Q: What does LDA give for a neutral Pd vacancy in Ca3Pd4Al4 [I-42m] (33-atom cell)?
A: The density of states within about 0.4 eV of the Fermi level is 0.468 states/eV per atom.

Q: What does PBEsol give for ZnRhRuV [F-43m]?
A: The density of states within about 0.4 eV of the Fermi level is 0.487 states/eV per atom.

Q: What does PET-OMat-S (machine-learned potential) give for NiRh3 [Pm-3m] (remark: without LO-TO splitting)?
A: The highest zone-center phonon is 219 cm-1.

Q: What does r2SCAN give for TlNaS3 [Cm]?
A: The lattice constant a is 8.668 Å, the lattice constant b is 7.080 Å and the lattice constant c is 4.518 Å.

Q: What does r2SCAN give for substitutional Y on the Zr site (site 4 of 4) in Zr4Sr4O11 [P1] (1 in 8)?
A: The lattice constant a is 5.839 Å, the lattice constant b is 5.884 Å, the lattice constant c is 8.251 Å, the mean distance from the doped site to its 6 nearest neighbours is 2.229 Å and the change in volume per atom is 1.793 %.

Q: What does PBEsol give for AgPt5Mg6 [P2/m] (remark: without LO-TO splitting)?
A: The highest zone-center phonon is 361 cm-1.

Task: estimate the PET-OMAD-S (machine-learned potential) result for the (100) surface of CaPtPdGa2 [P4/nmm] (6.1 Å film).
Answer: surface energy 1.0 J/m2

Task: estimate the GAM result for Be2Ge2PSbAs2 [C2].
Answer: volume 21 Å³/atom

Q: What does r²SCAN+rVV10 give for the (110) surface of HfTe4 [P4/mcc] (9.2 Å film)?
A: The electron affinity is 4.7 eV.

Task: estimate the SOGGA result for a neutral vanadium monovacancy (site 4 of 7) in CoV15 [Cmmm] (32-atom cell, Co-rich) (remark: doubtful: it includes the strain energy of another functional's geometry).
Answer: formation energy 3.2 eV

Task: estimate the rev-vdW-DF2 result for a sheet of Sn2VS4Se2 [C2/m] (1 layer).
Answer: work function 6.0 eV

Task: estimate the r2SCAN result for a neutral Ga vacancy in Zr4AuGa [P4/mcc] (24-atom cell).
Answer: density of states within about 0.4 eV of the Fermi level 1.100 states/eV per atom

Task: estimate the r²SCAN+SOC result for Cu3Pt4W [I4/mmm] (remark: doubtful: it includes the strain energy of another functional's geometry).
Answer: formation energy -0.2 eV/atom

Task: estimate the HSE12s result for a (101)-oriented Zn4Cu5Ag surface [P4/mmm] (11.4 Å film).
Answer: calculated band gap 0.0 eV

Task: estimate the PBEsol result for substitutional Ni on the Pd site in Pd2B [Pnnm] (25% Ni).
Answer: density of states within about 0.4 eV of the Fermi level 0.297 states/eV per atom

Q: What does WC give for a (110)-oriented Zn2SrCs2Se4 surface [C2/m] (12.2 Å film) (remark: doubtful: it includes the strain energy of another functional's geometry)?
A: The surface energy is 0.4 J/m2.

Task: estimate the AM05 result for the (11-20) surface of InBi [P-6m2] (8.6 Å film) (remark: doubtful: it includes the strain energy of another functional's geometry).
Answer: surface energy 0.4 J/m2

Q: What does vdW-DF2 give for a (010)-oriented BiCuSrS3 surface [P21/m] (7.9 Å film)?
A: The ionization potential is 4.8 eV.

Q: What does HSEsol+SOC give for a sheet of tantalum(IV) selenide (TaSe2) [Cmce] (1 layer)?
A: The work function is 5.6 eV.
Measurements on TaSe2 (P63/mmc) find a work function of 5.5 eV (film, 4 layers, in-situ ultraviolet photoemission).

Q: What does LDA give for Hg2MgTe3 [Cmc21] (remark: doubtful: the gap is so narrow that the bands may be inverted)?
A: The electron effective mass is 0.02 m_e.

Task: estimate the PBEsol result for a neutral Mn-on-Li antisite defect (site 1 of 2) in ZrMnLi2Se4 [P2/m] (32-atom cell) (remark: not the ground state).
Answer: density of states within about 0.4 eV of the Fermi level 0.272 states/eV per atom, spin polarisation near the Fermi level 15.94 %, net spin moment of the cell 23.71 μB and largest spin moment on one atom 4.250 μB

Q: What does HSE12s give for a (001) film of CaTiF6 (about 8 Å thick, with Cl for the outermost F)?
A: The calculated smallest direct gap is 5.025 eV.

Task: estimate the PBEsol result for a neutral Sr monovacancy in Sn3AgAu4Sr2 [P-4m2] (30-atom cell).
Answer: density of states within about 0.4 eV of the Fermi level 0.405 states/eV per atom

Q: What does r2SCAN give for a (110)-oriented Co2RhRb2S4 surface [Fmmm] (7.4 Å film)?
A: The work function is 3.8 eV.